First-principles data

1. ScFe2Co3 [P6/mmm, No. 191]: PBE largest site-resolved magnetic moment 2.47 μ_B, μ_0M_s 1.29 T, spin polarization ratio at the Fermi energy (absolute value) 43 %, energy of the lowest non-ferromagnetic order relative to the ferromagnetic state 86.8 meV per magnetic atom
2. KNb2O3N [Pmm2]: r2SCAN+rVV10 largest site-resolved magnetic moment 0.33 μ_B, μ_0M_s 0.00 T, energy of the lowest non-ferromagnetic order relative to the ferromagnetic state -16 meV per magnetic atom
3. Li12LaMg16 [I-43m, No. 217]: r²SCAN largest site-resolved magnetic moment 0.46 μ_B, μ_0M_s 0.00 T, spin polarization ratio at the Fermi energy (absolute value) 0.0 %, energy of the lowest non-ferromagnetic order relative to the ferromagnetic state -24.3 meV per magnetic atom
4. CoHfF6 [P-1]: r2SCAN+U largest site-resolved magnetic moment 2.65 μ_B, μ_0M_s 0.00 T, energy of the lowest non-ferromagnetic order relative to the ferromagnetic state -1 meV per magnetic atom
5. La2MgTcO6 [P2_1/c, No. 14]: r²SCAN largest site-resolved magnetic moment 1.67 μ_B, μ_0M_s 0.00 T, energy of the lowest non-ferromagnetic order relative to the ferromagnetic state -11 meV per magnetic atom
6. CuRhF6 [P312, No. 149]: r²SCAN largest site-resolved magnetic moment 0.99 μ_B, μ_0M_s 0.00 T, energy of the lowest non-ferromagnetic order relative to the ferromagnetic state -18 meV per magnetic atom
7. LaGdBe2O5 [P-1]: r²SCAN largest site-resolved magnetic moment 6.87 μ_B, μ_0M_s 0.00 T, energy of the lowest non-ferromagnetic order relative to the ferromagnetic state 0.0 meV per magnetic atom
8. CePtSn [P6_3mc, No. 186]: r²SCAN largest site-resolved magnetic moment 0.88 μ_B, μ_0M_s 0.00 T, spin polarization ratio at the Fermi energy (absolute value) 0.0 %, energy of the lowest non-ferromagnetic order relative to the ferromagnetic state -5 meV per magnetic atom; vs experiment: CePtSn (Pnma): ordered moment = 0.84 μB (single crystal, for Ce, 2 K, neutron diffraction)